- Ba3HfZr2O9 (space group No. 123): DFT (r2SCAN) calculated band-gap energy 3.78 eV
- Na2PtO2 (space group Immm), +2.4% biaxial strain in the (001) plane: DFT (PBE) E(ε) − E(0) 7.815 meV atom⁻¹, average in-plane stress (σ_xx + σ_yy)/2 (tensile > 0) 3.823 GPa
- 2H-WSe2 (space group No. 194), +0.8% biaxial strain in the (0001) plane: PBE+D3(BJ) E(ε) − E(0) 1.743 meV atom⁻¹, average in-plane stress (σ_xx + σ_yy)/2 (tensile > 0) 1.808 GPa
- CoAgCu (space group No. 44), at 6 GPa: DFT-LDA total magnetic moment per atom 0.52 μB per atom
- KMoIn2F6 (space group No. 225): MACE-MPA-0 (machine-learned potential) (remark: without LO-TO splitting) highest-frequency Γ mode without LO–TO splitting 508 1/cm
- MgCd4Zn3O8 (space group No. 6), +2.4% uniaxial strain along [001]: DFT (PBEsol) cell volume per atom 14.0 Å3/atom
- Ti2HfCN2 (space group I4mm), +2.4% biaxial strain in the (001) plane: DFT (PBEsol) average DOS within approximately ±0.2 eV of the Fermi level 0.356 states/eV per atom, E(ε) − E(0) 23.12 meV atom⁻¹, average in-plane stress (σ_xx + σ_yy)/2 (tensile > 0) 14.35 GPa
- V2SnSiH2 (space group No. 25), on the lattice of V2SnGeH2: DFT (r2SCAN) calculated band-gap energy 0.00 eV
- tetragonal BaO2 (space group No. 139), -1.6% biaxial strain in the (100) plane: DFT (PBEsol) ε(0) 15.1; vs experimental value: unstrained BaO2 (I4/mmm): static permittivity = 10.7 (298 K, at 2 MHz)
- CoMnAs2 (space group Pmn21), at 4 GPa: DFT-LDA average DOS within approximately ±0.2 eV of the Fermi level 0.844 states/eV per atom, spin polarization near the Fermi level -63.23 %, maximum spin magnetic moment on a single atom 1.194 Bohr magnetons
- ordered Ge0.25Si0.75C (space group No. 8): GFN1-xTB (tight binding) average DOS within approximately ±0.2 eV of the Fermi level 0.239 states/eV per atom
- Mn2AsCl (space group No. 99): DFT-LDA (remark: not the ground state) formation enthalpy -0.09 eV per atom
- ordered GaP0.75As0.25 (space group No. 38): DFT (PBE) ρ 4.308 g cm⁻³, average nearest-neighbor distance 2.395 Å, cell length a 3.935 Å, unit-cell edge length b 7.869 Å, unit-cell parameter c 11.12 Å, average distance from the As site to its 4 nearest neighbors 2.449 Å
- hexagonal YAlO3 (space group No. 194): rSCAN calculated band-gap energy 4.25 eV
- TiNiSi2 (space group No. 123), -1.5% biaxial strain in the (110) plane: PET-OMAD-S (machine-learned potential) E(ε) − E(0) 5.620 meV atom⁻¹, average in-plane stress (σ_xx + σ_yy)/2 (tensile > 0) -4.948 GPa
- ordered Hf0.75Zr0.25O2 (space group No. 121): DFT-LDA (remark: doubtful) harmonic average of the effective mass of holes over crystal directions 1.271 m_0
- CuTe2Cl, free-standing 2D crystal, +1.2% biaxial strain in its plane: DFT (r2SCAN) IP 5.25 eV
- AlBAs2 (space group No. 160), on the lattice of AlBP2: DFT (r2SCAN) calculated minimum direct band gap 1.380 eV
- KCuO (space group No. 139): DFT (PBEsol) formation enthalpy -1.00 eV per atom
- polar orthorhombic ZrO2, -1.5% biaxial strain in the (001) plane: DFT-LDA cell volume per atom 10.7 Å3/atom; vs experimental value: unstrained ZrO2 (Pca21): volume = 11.28 Å³/atom (diffraction)
- NbP (space group No. 194): DFT (PBEsol) K_0 147 GPa; vs experimental value: NbP (I41md): bulk modulus = 207 GPa (synchrotron XRD in a diamond anvil cell)
- WC-type MoN (space group No. 187): WC average DOS within approximately ±0.2 eV of the Fermi level 0.535 states/eV per atom, average band velocity magnitude at E_F 6.366 10⁵ m/s
- W2Mo2SSe7 (space group No. 8), +0.75% biaxial strain in the (100) plane: PBE+D3(BJ) calculated minimum direct band gap 1.273 eV
- NbZr3O8 (space group No. 139): DFT (PBE) cell volume per atom 11.0 Å3/atom
- AuCu5Cl6 (space group No. 156): SevenNet-0 (machine-learned potential) minimum optical phonon frequency ω_min at the Γ point (imaginary modes negative) -83.82 1/cm
- Ni2Ge (space group No. 194), at 6 GPa: vdW-DF average DOS within approximately ±0.2 eV of the Fermi level 0.658 states/eV per atom
- GeSiO4 (space group Cmmm): DFT (PBE) calculated band-gap energy 3.08 eV
- InBAsSb (space group No. 25): DFT (r2SCAN) cell length a 3.460 Å, unit-cell edge length b 4.072 Å, unit-cell parameter c 6.488 Å, ρ 5.855 g cm⁻³, average nearest-neighbor distance 2.298 Å
- InGa2AlO6 (space group No. 146), -3% uniaxial strain along [0001]: DFT (PBEsol) cell length a 5.101 Å, unit-cell parameter c 13.16 Å, ρ 6.334 g cm⁻³, average nearest-neighbor distance 1.927 Å, shortest Ga nearest-neighbour distance 1.939 Å, longest Ga–neighbour distance in the first coordination sphere 2.075 Å
- MoSe2, free-standing 2D crystal, +2.25% biaxial strain in its plane: PET-OMat-S+D3(BJ) (machine-learned potential) E(ε) − E(0) 12.64 meV atom⁻¹, mean normal membrane stress (tension positive) 2.762 N/m
- GaTe, free-standing 2D crystal, on the lattice of GaSe: hybrid DFT (HSE06) IP 4.94 eV
- BeTiCTe (space group R3m): rev-vdW-DF2 average DOS within approximately ±0.2 eV of the Fermi level 0.689 states/eV per atom, average band velocity magnitude at E_F 3.226 10⁵ m/s